## AgCo2Ni5 (P2, #3)
GGA-PBEsol results
volume: 11.2 Å³/atom

## GaSiTa4V6 (P-3m1, #164)
GGA-PBEsol results
volume: 14.4 Å³/atom

## Ruddlesden–Popper Sr3Ti2O7 (I4/mmm)
r²SCAN results
volume: 13.0 Å³/atom
experimental value: volume = 12.92 Å³/atom (diffraction)

## Co3Pt (P-6m2, #187)
LDA results
volume: 11.5 Å³/atom

## SeZn (P42/mnm, #136), (100) biaxial strain, ε = -0.75%
Stillinger-Weber (force field) results
volume: 25.0 Å³/atom
experimental value: unstrained SeZn (F-43m): volume = 22.55 Å³/atom (diffraction)

## LaMgPS (R-3m)
GGA-PBEsol results
volume: 23.8 Å³/atom

## SSnU (P4/nmm, #129)
HSE results
remark: doubtful: the cells may be in different spin or electronic states, so their differences needn't come from the stated change
volume: 24.5 Å³/atom

## NbRu5CoAl5 (I-4m2), at 3 GPa
PET-MAD-S 1.6 (machine-learned potential) results
volume: 13.2 Å³/atom

## Sr4Zn (I4/mmm), -1.2% biaxial strain in the (100) plane
GGA-PBEsol results
volume: 40.9 Å³/atom

## Ag2O4SiZn (Pc, #7), (001) biaxial strain, ε = +1.6%
r²SCAN results
volume: 13.2 Å³/atom
experimental value: unstrained Ag2O4SiZn (Pc): volume = 12.98 Å³/atom (diffraction)

## Rh12SbV3 (Im-3m, #229)
PET-MAD-S 1.6 (machine-learned potential) results
volume: 13.8 Å³/atom

## MoNiO4 (Cmcm, #63), moments aligned in the same direction
N12 results
volume: 12.4 Å³/atom

## Li14Mn2O9 (P-3), +2% biaxial strain in the (0001) plane
HSE results
volume: 9.5 Å³/atom

## AsCu2K4Sb (Amm2, #38), -3% uniaxial deformation along [100]
GGA-PBEsol results
volume: 29.0 Å³/atom

## YTe (P-6m2)
OFR2 results
volume: 28.6 Å³/atom
experimental value: YTe (Fm-3m): volume = 28.30 Å³/atom (diffraction)

## Ag3Al6Cu (P3m1, #156)
r²SCAN results
volume: 16.8 Å³/atom

## Ag2Cu2GaInSc2 (P-4m2, #115)
HSE results
volume: 17.2 Å³/atom

## AgSbSe (Pnma), -0.8% uniaxial strain along [001]
PET-OMat-S (machine-learned potential) results
volume: 30.1 Å³/atom

## CoFe3N4 (P-43m, #215), (001) biaxial strain, ε = +1.5%
r²SCAN results
volume: 9.4 Å³/atom

## Ag2NiSn3 (P3m1, #156)
GGA-PBEsol results
volume: 20.3 Å³/atom

## NiPdSi4Ti2 (Pm, #6), -3.6% uniaxial deformation along [010]
BEEF-vdW results
volume: 14.0 Å³/atom

## MgO (Pm-3m), at 16 GPa
optB88-vdW results
volume: 8.6 Å³/atom
experimental value: MgO (Fm-3m) at ambient pressure: volume = 9.34 Å³/atom (diffraction)

## chalcopyrite AgGaSe2
r²SCAN results
volume: 24.9 Å³/atom
experimental value: volume = 24.42 Å³/atom (diffraction)

## HfGeSi4N8 (Pm)
MACE-MPA-0 (machine-learned potential) results
volume: 11.9 Å³/atom